Simulation summary

TASK run on CsTmZnTe3 (Cmcm), r2SCAN+rVV10 optimized structure (remark: 4f levels left out) finished: theoretical energy gap = 2.51 eV
PBE0 run on perovskite KCuF3 (I4/mcm) finished: cell length a = 5.936 angstrom, length of lattice vector c = 7.837 angstrom; vs observed: a = 5.855, c = 7.85 Å (tetragonal distorted perovskite, 298 K, larger tetragonal cell, X-ray powder diffraction)
r2SCAN meta-GGA run on langasite-type Sr3Ga3TaSi2O14, r2SCAN-D4 optimized structure finished: clamped-ion dielectric permittivity ε(∞) = 3.23
LAK run on filled skutterudite CeFe4P12 (Im-3) finished: net magnetization = 0.00 μ_B/atom
revPBE+D3 run on Ce15B8N25 (R-3c) finished: mean atomic volume = 12.2 A^3/atom; vs observed: volume = 13.38 Å³/atom (diffraction)
revTPSS run on AlB2-type TaB2 finished: mean atomic volume = 9.0 A^3/atom; vs observed: volume = 8.81 Å³/atom (diffraction)
r2SCAN0 run on alpha-CuGaO2 finished: mean atomic volume = 10.7 A^3/atom; vs observed: volume = 11.32 Å³/atom (diffraction)
PBE+D3 run on rocksalt AgBr finished: formation enthalpy = -0.28 eV atom⁻¹; vs observed: formation enthalpy = -100.4 kJ/mol (bromargyrite, 298 K)
PBE+D3 run on B20 CoSi (P213) finished: net magnetization = 0.00 μ_B/atom
optB88-vdW run on inverse Heusler Fe2CoSi (F-43m) finished: mean atomic volume = 11.0 A^3/atom
HSE06 hybrid DFT run on CsInCl3 (I4/m), r2SCAN+rVV10 optimized structure finished: theoretical energy gap = 2.58 eV; vs observed: optical gap = 3.0 eV (charge-ordered distorted double perovskite, 300 K, optical absorbance)
AFQMC, under hydrostatic pressure run on BaZnF4 (Cmc21), using the r²SCAN-relaxed structure (remark: in a supercell of 12 atoms, carried to the infinite crystal by the RPA) finished: bulk modulus K = 59 GPa
optB86b-vdW run on Mn2ZnAs2 (P-3m1) (remark: in its own antiferromagnetic order) finished: net magnetization = 0.00 μ_B/atom
evGW0 run on Ba2ZnWO6 (Fm-3m), using the r²SCAN-relaxed structure finished: theoretical energy gap = 5.04 eV
rev-vdW-DF2 run on B1 KBr finished: formation enthalpy = -1.81 eV atom⁻¹; vs observed: formation enthalpy = -2.03 eV/atom (NaCl type, 298 K)
BEEF-vdW run on C15 GdFe2 (Fd-3m) finished: mean atomic volume = 16.9 A^3/atom
r2SCANh run on La10OSe14 (I41/acd), r2SCAN+rVV10 optimized structure finished: theoretical energy gap = 2.42 eV
HSE06+D3 run on ilmenite FeTiO3 (R-3) (remark: D3 may have made this false) finished: theoretical smallest direct gap = 2.33 eV
revPBE+D3 run on phenakite-type Li2BeF4 finished: cell length a = 13.390 angstrom, length of lattice vector c = 8.975 angstrom; vs observed: a = 13.29, c = 8.91 Å (Be2SiO4 type, single crystal, hexagonal cell, single-crystal X-ray diffraction)
r2SCANh run on hexagonal Pd2Si finished: cell length a = 6.439 angstrom, length of lattice vector c = 3.506 angstrom; vs observed: a = 6.49, c = 3.45 Å (C22 type)
vdW-DF3-opt2 run on Ba5In4Te4S7 (Imm2) finished: mean atomic volume = 31.3 A^3/atom; vs observed: volume = 31.43 Å³/atom (293 K, diffraction)
DD-r2SCANH with spin-orbit coupling run on wulfenite (PbMoO4) (I41/a), using the r²SCAN-relaxed structure finished: theoretical energy gap = 4.22 eV
r2SCANh run on AgAuTe4 (P2/c) finished: mean atomic volume = 29.5 A^3/atom; vs observed: volume = 27.76 Å³/atom (diffraction)
r2SCAN meta-GGA run on pyrite-type SiAs2 finished: cell length a = 6.055 angstrom; vs observed: a = 6.023 Å (diffraction)
revPBE run on monoclinic Cu2GeS3 finished: formation enthalpy = -0.28 eV atom⁻¹; vs observed: formation enthalpy = -213.7 kJ/mol (298 K, EMF with Cu4RbCl3I2 solid electrolyte)
an optimally tuned hybrid with spin-orbit coupling run on Tl3AsSe3 (R3m), r2SCAN+rVV10 optimized structure finished: theoretical smallest direct gap = 0.97 eV; vs observed: band gap = 1.3 eV
TASK run on Cs2AgBiBr6 double perovskite, r2SCAN+rVV10 optimized structure finished: theoretical smallest direct gap = 3.29 eV; vs observed: Cs2AgBiBr6 (Fm-3m): smallest direct gap = 2.5 eV (film, optical absorption)
PBE+U run on CoPS3 (C2/m) finished: cell length a = 5.963 angstrom, b lattice parameter = 10.343 angstrom, length of lattice vector c = 7.696 angstrom, β angle = 105.94 degrees; vs observed: a = 5.844, b = 10.127, c = 6.562 Å (monoclinic C2/m, diffraction, on the paper's own axes)
HSE06, corrected for spin-orbit coupling run on HgTe (F-43m) finished: formation enthalpy = -0.30 eV atom⁻¹; vs observed: formation enthalpy = -33.9 kJ/mol, or -0.176 eV/atom (298 K)
vdW-DF-cx run on Na3Li(SO4)2·6H2O (R3c) finished: theoretical energy gap = 5.41 eV
BLYP run on α-NaFeO2-type KBiSe2 finished: cell length a = 4.418 angstrom, length of lattice vector c = 23.577 angstrom; vs observed: a = 4.264, c = 23.029 Å (298 K, synchrotron powder diffraction)
r2SCAN meta-GGA run on SmNbO4 (C2/c), on the r2SCAN+D4 structure finished: clamped-ion dielectric permittivity ε(∞) = 4.47